Simulation summary

Calculations on grossular (Al2Ca3Si3O12) with BLYP yield a longitudinal sound speed of 8.93 km s⁻¹, a shear wave velocity of 5.26 km s⁻¹ and a Debye temperature θD of 782 K. Measurements on Al2Ca3Si3O12 (Ia-3d) find a longitudinal speed of sound of 9.33 km/s (from the bulk and shear moduli), a transverse speed of sound of 5.498 km/s (295 K, Voigt-Reuss-Hill average of measured elastic constants) and a Debye temperature of 819 K (298 K, from elastic constants). Calculations on 2H-MoSe2 (P63/mmc) with LAK yield a shear modulus (isotropic average) of 24.3 GPa, a Young's modulus (isotropic average) of 60.6 GPa, a Poisson's ratio of a randomly oriented polycrystal of 0.244, an elastic stiffness constant C11 of 162 GPa, an elastic stiffness constant C12 of 41.5 GPa and an elastic stiffness constant C13 of 8.5 GPa. In experiments on it, the C11 is 191 GPa (single crystal, micro-Brillouin light scattering) and the C12 is 49 GPa (single crystal, micro-Brillouin light scattering). Calculations on NaCl-type PrAs with r2SCAN+D3 yield a cell length a of 6.062 Å. In experiments on it, a = 6.01 Å (NaCl type, 298 K). With HSE06+D3, we obtain for In2La2BaSe7 (Pbam) a calculated band-gap energy of 1.5 eV. Calculations on CrB (Cmcm) with BEEF-vdW yield an enthalpy of formation of -0.5 eV atom⁻¹. Experimentally, CrB (Cmcm) has a formation enthalpy of -75.3 kJ/mol (298.15 K). With BEEF-vdW, we obtain for coloradoite (HgTe) an elastic stiffness constant C33 of 37.4 GPa, an elastic stiffness constant C44 of 16.3 GPa and an elastic stiffness constant C66 of 16.3 GPa. In the lab, it shows a C44 of 20.4 GPa (single crystal, 290 K). With optB88-vdW, we obtain for Rh2GdSi2 (I4/mmm) a volume of 17 Å³ per atom. With r2SCAN0, we obtain for CuLaOTe (P4/nmm) a volume of 20 Å³ per atom. Calculations on rhombohedral SbI3 (R-3) with LAK yield a cell length a of 7.697 Å and a cell length c of 22.121 Å. When it is measured, a = 7.505, c = 20.966 Å (rhombohedral, 300 K, hexagonal setting, synchrotron powder XRD). With revPBE+D3, we obtain for delta-SnAu (P6_3/mmc) a volume of 22 Å³ per atom. In experiments on it, the volume is 22.35 Å³/atom (diffraction). Calculations on sinoite (Si2ON2) with HSE06 yield a calculated band-gap energy of 6.6 eV. Calculations on filled skutterudite Ru4EuSb12 with PBE yield an enthalpy of formation of -0.3 eV atom⁻¹. With revPBE, we obtain for Ho-211 (CuHo2BaO5) a volume of 14 Å³ per atom. When CuHo2BaO5 (Pnma) is measured, the volume is 13.67 Å³/atom (diffraction). With r2SCANh, we obtain for rocksalt EuTe an elastic stiffness constant C33 of 90.9 GPa, an elastic stiffness constant C44 of 17.2 GPa and an elastic stiffness constant C66 of 17.2 GPa. Experimentally, it has a C44 of 16.3 GPa (single crystal, 77.6 K, ultrasonic velocities). Calculations on RbTiO5P (Pna2_1) with rVV10 yield a calculated minimum vertical gap between the valence and conduction bands of 3.02 eV. Experimentally, it has an optical gap of 3.22 eV (along c, polarized transmission). Calculations on Ni2Si (Pnma) with HSE06, Reuss's bound, as under hydrostatic pressure yield a bulk modulus B of 184 GPa. Experimentally, Ni2Si (Pnma) has a bulk modulus of 147 GPa (Pbnm, third-order Birch-Murnaghan fit to 75 GPa, X-ray diffraction). With rev-vdW-DF2, we obtain for parawollastonite-type CdSiO3 a volume of 13 Å³ per atom. Experimentally, CdSiO3 (P21/c) has a volume of 12.62 Å³/atom (293 K, diffraction). With MS2, we obtain for Ni3TeO6 (R3) a calculated minimum vertical gap between the valence and conduction bands of 1.41 eV. Experiment gives it an optical gap of 2.6 eV (roughly, the onset of strong interband transitions, at 4.2 and 300 K, from optical transmittance, on a single crystal). With LDA, we obtain for CdI2-type TiTe2 a volume of 25 Å³ per atom. In the lab, it shows a volume of 26.76 Å³/atom (diffraction). With RPBE, we obtain for alpha-Sn (Fd-3m) a volume of 38 Å³ per atom. In experiments on it, the volume is 34.19 Å³/atom (diffraction). With r2SCAN+rVV10, we obtain for Ti3AlC2 (P63/mmc) a cell length a of 3.064 Å and a cell length c of 18.594 Å. In the lab, it shows a = 3.072 Å (hexagonal MAX phase (312), synchrotron powder XRD). With B3LYP, we obtain for C-type Sc2O3 a calculated band-gap energy of 5.9 eV. Experiment gives it a band gap of 6.0 eV (approximate). Calculations on CdEuGeS4 (Ama2) with HSE06 (remark: in its own antiferromagnetic order) yield a magnetization M of 0.0 μB/atom. Calculations on rhombohedral perovskite AlPrO3 with r2SCANh yield an elastic stiffness constant C33 of 442 GPa, an elastic stiffness constant C44 of 132 GPa and an elastic stiffness constant C66 of 118 GPa. Calculations on OsO4 (C2/c) with HSE06+D3 yield a volume of 16 Å³ per atom. Measurements on OsO4 (C2) find a volume of 16.43 Å³/atom (diffraction). Calculations on Mo2FeRbO8 (P-3m1) with vdW-DF2 (remark: without LO-TO splitting) yield a top zone-centre optical mode of 891 cm⁻¹. With vdW-DF3-opt2, we obtain for Zn2MoO4(TeO3) (P21) an enthalpy of formation of -1.7 eV atom⁻¹. With r2SCAN0, we obtain for hexagonal Pd2Ge an enthalpy of formation of -0.7 eV atom⁻¹. Calculations on α-Bi2Mg3 with rVV10 yield a shear modulus (isotropic average) of 12.8 GPa, a Young's modulus (isotropic average) of 34.2 GPa, a Poisson's ratio of a randomly oriented polycrystal of 0.339, an elastic stiffness constant C11 of 57.5 GPa, an elastic stiffness constant C12 of 31.1 GPa and an elastic stiffness constant C13 of 18.9 GPa. In the lab, it shows a shear modulus of 13.4 GPa (resonant ultrasound spectroscopy) and a Young's modulus of 36 GPa (by resonant ultrasound spectroscopy). With vdW-DF2, we obtain for AuCdCsS2 (Cmme) a volume of 32 Å³ per atom. Measurements on it find a volume of 27.93 Å³/atom (diffraction). Calculations on hexagonal Laves phase Os2La with vdW-DF-cx yield a volume of 19 Å³ per atom. Experiment gives Os2La (Fd-3m) a volume of 19.29 Å³/atom (diffraction). Calculations on perovskite ScTbO3 with AM05 yield a volume of 12 Å³ per atom. In the lab, it shows a volume of 12.39 Å³/atom (diffraction).